* LuTaS₂Se₂, 2D sheet, ε_biax = +1% in plane: RPBE (remark: doubtful) electron affinity 5.61 eV
* Sc₃CoC₄ (Immm), +1.5% biaxial strain parallel to (001): PET-MAD-S 1.6 (machine-learned potential) energy relative to the unstrained cell 5.280 meV/atom, mean in-plane stress, positive in tension 5.005 GPa
* FeBr3 (R-3), -2.4% biaxial strain in the (0001) plane: HSE03 magnetic moment 0.00 μB per atom
* TaW2MoS8 (P3m1): TPSS (remark: doubtful: it includes the strain energy of another functional's geometry) formation energy -0.85 eV per atom
* Ga₄Se₃S, 2D sheet, ε_biax = -1% in plane: PBEsol ionization energy 6.02 eV
* SrNiOTe (Cmcm): PBEsol calculated band gap 0.00 eV
* SiC (P3m1): LDA density of states within about 0.2 eV of the Fermi level 0.195 states/eV per atom
* KGeI3 (Pm-3m): PBEsol shear modulus (Hill average) 11.91 GPa, Young's modulus (Hill average) 30.09 GPa, elastic constant C11 49.34 GPa, elastic constant C12 7.09 GPa, elastic constant C44 7.96 GPa
* Cs₂PbSnBr₆ (P4/mmm): PET-OMat-S (machine-learned potential) volume 42.3 Å³ per atom
* MnFeCo₄Ni₂ (P3m1): r2SCAN magnetic moment 1.80 μB per atom
* SnPtSe₂S₂, 2D sheet, ε_biax = +4.5% in plane: MACE-MPA-0+D3(BJ) (machine-learned potential) lowest optical phonon at the zone centre (negative if imaginary) 81.13 cm⁻¹
* W2Mo2S3Se5 (Pm), +2.4% biaxial strain in the (001) plane, other dimensions held: GFN1-xTB (tight binding) electron effective mass 0.77 electron masses
* LiBrF (I4/mmm): SevenNet-l3i5 (machine-learned potential) (remark: doubtful: it relaxed to a cell whose proportions differ from the given one's by over 8%) lowest optical phonon at the zone centre (negative if imaginary) -186.2 cm⁻¹
* Ni₄Cd₂Si₇ (C2/m): PBE volume 14.8 Å³ per atom
* SiGe₅N₈ (R3̄m): SevenNet-l3i5 (machine-learned potential) volume 10.0 Å³ per atom
* CoGa₃ (P4₂/mnm), under uniaxial strain of +1% in the [100] direction: SevenNet-l3i5 (machine-learned potential) volume 16.0 Å³ per atom; vs measured: unstrained CoGa3 (P42/mnm): volume = 15.64 Å³/atom (diffraction)